Computed values

At the LDA level, C4 Si1 Ta1 Ti2 (No. 156) (remark: doubtful: it includes the strain energy of another functional's geometry) shows a formation energy of -0.06 eV/atom.

At the PBEsol level, beta-zirconium monosilicide (No. 63) shows an average volume per atom of 17.2 Å^3/atom. As measured, it has a volume of 17.49 Å³/atom (diffraction).

At the PBEsol level, Ba2 Ca1 Se3 (No. 164) shows a calculated direct gap E$_{g}$,dir of 2.142 eV.

At the r2SCAN+SOC level, Rh2MgIn (P4/mmm) shows a density of electronic states g(E) within roughly 0.2 eV on either side of the Fermi level of 0.315 states/eV per atom and an average v$_{F}$ of 6.684 10⁵ m/s.

According to DD-RSH-CAM, NaLiBe2Sb2 (P-3m1) has a calculated band gap of 1.36 eV.

At the HSE06 level, VWMoRu (F-43m) shows a calculated band gap of 0.00 eV.

According to r2SCAN+SOC, Ge3 Mo2 (No. 139) has a formation energy of 0.05 eV/atom.

At the LDA level, Sc$_{2}$CH$_{2}$ (No. 164) shows an average volume per atom of 10.2 Å^3/atom.

According to PBEsol, Pd4 Sb4 Zr3 (No. 121) has a Debye temperature from elastic wave velocities of 284.2 K.

According to r2SCAN+D3(BJ), stibnite antimony trisulfide (+1.5% biaxial strain parallel to (001)) has a lowest zone-center optical phonon frequency (negative if imaginary) of 19.81 cm^-1.

According to rVV10, ordered Ti$_{0.5}$Zr$_{0.5}$Se$_{0.5}$Te$_{1.5}$ (No. 156) (lattice parameters set to TiMoSeTe$_{3}$ values) has a calculated band gap of 0.00 eV.

At the r2SCAN level, LaAu2AgZn2 (P-3m1) shows a density of electronic states g(E) within roughly 0.2 eV on either side of the Fermi level of 0.523 states/eV per atom, a directionally averaged bare plasma frequency of 5.170 eV, an intraband plasma energy for polarisation parallel to the basal plane of 5.618 eV, an ω$_{p}$ ∥ c of 4.131 eV, a direction-averaged ρλ of 12.59 10⁻¹⁶ Ω m² and an in-plane ρλ product of 11.02 10⁻¹⁶ Ω m².

At the mBEEF level, ordered CdSiP$_{0.5}$Sb$_{1.5}$ (No. 5) shows an effective mass of electrons of 0.08 m₀.

At the GFN1-xTB (tight binding) level, carbon (No. 227) (uniaxial [111] strain of +2.4%, laterally clamped) shows a strain energy E$_{s}$ of 12.65 meV atom⁻¹ and a uniaxial stress (+ tensile, − compressive) of 29.69 GPa.

According to HSE06, Ag1 Au1 Cu2 (No. 10) has a calculated band gap of 0.00 eV.

At the SevenNet-0+D3(BJ) (machine-learned potential) level, Ca1 F6 Mg1 Rb2 (No. 225) shows a formation energy of -3.43 eV/atom.

At the SevenNet-0 (machine-learned potential) level, As2 Ba1 Hf1 Ru1 (No. 119) shows a modulus of rigidity (Hill average) of 13.22 GPa, a modulus of elasticity (Hill average) of 36.79 GPa, an elastic stiffness coefficient c$_{11}$ of 77.06 GPa, an elastic stiffness coefficient c$_{12}$ of 57.21 GPa, an elastic stiffness coefficient c$_{13}$ of 42.82 GPa and an elastic stiffness coefficient c$_{33}$ of 70.73 GPa.

According to GW (G0W0 from HSE06), Ag1 Cd1 Ge1 Na1 Se4 (No. 82) (+1% strain applied along the [100] axis) has a calculated direct gap E$_{g}$,dir of 2.215 eV.

At the TPSS level, Mg1 Ni2 Ta1 (No. 123) (lattice parameters set to MgTaRh$_{2}$ values) shows a density of electronic states g(E) within roughly 0.2 eV on either side of the Fermi level of 0.732 states/eV per atom and an average v$_{F}$ of 3.477 10⁵ m/s.

At the r2SCAN level, AlPS4 (I-4) (+1.5% biaxial strain in the (001) plane) shows a lowest zone-center optical phonon frequency (negative if imaginary) of 108.8 cm^-1.

At the HSE06 level, ordered Sr$_{0.5}$Ca$_{0.5}$Al$_{2}$PtPb (No. 38) shows an average volume per atom of 22.3 Å^3/atom.

According to HSE06, Hg4 S3 Se3 Zn2 (No. 1) (lattice parameters set to Cd$_{2}$Hg$_{4}$Se$_{3}$S$_{3}$ values) has a calculated band gap of 0.65 eV.

At the PET-OMAD-S (machine-learned potential) level, Pd1 Pt1 Si1 (No. 216) (remark: without LO-TO splitting) shows a highest phonon wavenumber at q = 0 (without LO–TO splitting) of 326 cm^-1.

At the TPSSh level, Ag1 Pt2 S3 (No. 164) shows a calculated band gap of 0.83 eV.

According to PBEsol+D3(BJ), Cd5 Mg1 Te6 (No. 6) has a formation energy of -0.31 eV/atom.

At the MACE-MPA-0 (machine-learned potential) level, Ba2 Hf1 O1 S3 (No. 71) shows a formation energy of -2.30 eV/atom.

According to DD-r2SCANH, K1 Mg4 Sb3 (No. 166) has a calculated direct gap E$_{g}$,dir of 1.782 eV.

According to HSE06, Ge2 Sb1 Sc1 Te5 (No. 8) has a lowest zone-center optical phonon frequency (negative if imaginary) of -38.55 cm^-1.

At the r2SCAN level, Ag1 Na1 O2 (No. 15) shows a lowest zone-center optical phonon frequency (negative if imaginary) of 112.7 cm^-1, a mean clamped-ion dielectric constant of 4.678 and a long-wavelength index of refraction (isotropic average) of 2.163.

At the PBEsol level, Cu2 Ni1 W1 (No. 47) (lattice parameters set to WPt$_{2}$Ni values) shows a density of electronic states g(E) within roughly 0.2 eV on either side of the Fermi level of 0.848 states/eV per atom, an average v$_{F}$ of 2.843 10⁵ m/s, a directionally averaged bare plasma frequency of 4.647 eV and a direction-averaged ρλ of 9.569 10⁻¹⁶ Ω m².

According to PET-OMAD-S (machine-learned potential), N3 Sc2 Y1 (No. 59) has a bulk modulus B of 184 GPa.

According to rVV10, Al2 Se5 (No. 12) (-2% strain applied along the [010] axis) (remark: without LO-TO splitting) has a highest phonon wavenumber at q = 0 (without LO–TO splitting) of 430 cm^-1.